Computed values

Crystal & Functional & Largest site-resolved magnetic moment [μB] & net magnetization [T] & Magnitude of the spin polarization at the Fermi level [%] & Energetic preference for ferromagnetism over the lowest-lying alternative ordering [meV per magnetic atom] & experiment \\
\hline
kagome Fe3Sn2 & r2SCAN & 2.64 & 1.04 & 23 & 10 & ordered moment = 2.1 μB (single crystal, for Fe, 5 K, saturation magnetization per Fe), net moment = 1.26 μB/atom (roughly, at 5 K, by magnetometry, on a single crystal) \\